{"compound": "CaBa2As2", "space_group": "Cmc2_1", "method": "HSE06@PBE", "theoretical smallest direct gap [eV]": 1.561}
{"compound": "ZnCdSSe", "space_group": "R3m", "expt.": "Cd0.5Zn0.5S0.5Se0.5 (wurtzite, P63mc): band gap 2.43 eV (film, 300 K, optical transmission)", "method": "r²SCAN", "theoretical smallest direct gap [eV]": 1.113}